Calculated properties

HfZrSi$_2$O$_8$ (space group P1, no. 1) by PBE → calculated energy band gap 4.80 eV
Al$_3$As$_2$Sb (space group Imm2, no. 44), [100] axis strained by +2.4%, remaining dimensions unchanged by PBEsol (remark: without LO-TO splitting) → highest-frequency Γ mode without LO–TO splitting 342 1/cm
RuRhTi2 (space group P4/mmm), on the lattice of RuRhAl2 by PBEsol → D(E) averaged from about 0.2 eV below to about 0.2 eV above E$_F$ 0.717 states/eV per atom, mean Fermi velocity ⟨v$_F$⟩ 4.234 10⁵ m/s
Pb$_2$SSe (space group R$\bar{3}$m, no. 166), (0001)-plane biaxial strain: +3% by PET-MAD-S 1.6 (machine-learned potential) (remark: without LO-TO splitting) → highest-frequency Γ mode without LO–TO splitting 178 1/cm
hcp magnesium (space group P6$_3$/mmc, no. 194) by PBEsol → D(E) averaged from about 0.2 eV below to about 0.2 eV above E$_F$ 0.376 states/eV per atom, mean Fermi velocity ⟨v$_F$⟩ 9.939 10⁵ m/s, shear modulus (VRH average) 20.05 GPa, aggregate Young's modulus Y (VRH) 51.16 GPa, elastic tensor component C$_{11}$ 65.68 GPa, elastic tensor component C$_{12}$ 27.29 GPa; vs measured: shear modulus = 17.3 GPa (hcp, polycrystal), Young's modulus = 45 GPa (hexagonal), C11 = 60 GPa (hcp, single crystal), C12 = 25.6 GPa (hexagonal, single crystal, 298 K)
K2Ag2SeTe (space group P4mm) by PBEsol → shear modulus (VRH average) 13.63 GPa, aggregate Young's modulus Y (VRH) 35.35 GPa, elastic tensor component C$_{11}$ 56.91 GPa, elastic tensor component C$_{12}$ 9.04 GPa, elastic tensor component C$_{13}$ 21.28 GPa
GeSiC$_2$ (space group P$\bar{4}$m2, no. 115), under biaxial strain of -2.25% in the (001) plane, other dimensions fixed by GFN1-xTB (tight binding) → hole conductivity effective mass (directional harmonic mean) 0.679 m0, energy relative to the unstrained structure 16.80 meV per atom, mean in-plane normal stress in the tension-positive convention -10.62 GPa
Pd$_2$Au$_2$In$_3$Sn (space group Amm2, no. 38), [001] axis strained uniaxially by -1.2% by LDA → cell volume per atom 18.9 Å³/atom
InGa$_3$O$_6$ (space group Cm, no. 8), under biaxial strain of +2% in the (010) plane, other dimensions fixed by PBEsol → hole conductivity effective mass (directional harmonic mean) 3.944 m0, energy relative to the unstrained structure 9.179 meV per atom, mean in-plane normal stress in the tension-positive convention 6.560 GPa
Ge$_2$Si$_5$C$_5$ (space group Cm, no. 8), pressurized to 12 GPa by PBE (remark: doubtful: the cells may differ in a second way, such as a distortion that only some of them made, so their differences needn't come from the stated change) → D(E) averaged from about 0.4 eV below to about 0.4 eV above E$_F$ 0.269 states/eV per atom
RhCo$_{11}$ (space group Pmm2, no. 25), pressurized to 20 GPa by PET-OMat-S (machine-learned potential) → cell volume per atom 9.9 Å³/atom
CdZnSSe (space group P3m1, no. 156), [0001] axis strained uniaxially by +3.6% by PBEsol → lowest optical phonon frequency at Γ (imaginary shown as negative) 48.95 1/cm
Zn$_5$Ge$_3$O$_8$ (space group Cm, no. 8) by rVV10 → cell volume per atom 14.7 Å³/atom
AgNiSeTe (space group R3m, no. 160), pressurized to 12 GPa by PBEsol (remark: doubtful: the average over energy may be far from the value at the Fermi level itself, and can even change the other way) → D(E) averaged from about 0.2 eV below to about 0.2 eV above E$_F$ 0.517 states/eV per atom
NaAgO (space group I4/mmm, no. 139), [001] axis strained uniaxially by -1% by PBE → cell volume per atom 17.7 Å³/atom; vs measured: unstrained NaAgO (I4/mmm): volume = 17.43 Å³/atom (diffraction)
HfTiO$_4$ (hafnium titanate) (space group P2$_1$/m, no. 11) by r²SCAN (remark: without LO-TO splitting) → highest-frequency Γ mode without LO–TO splitting 995 1/cm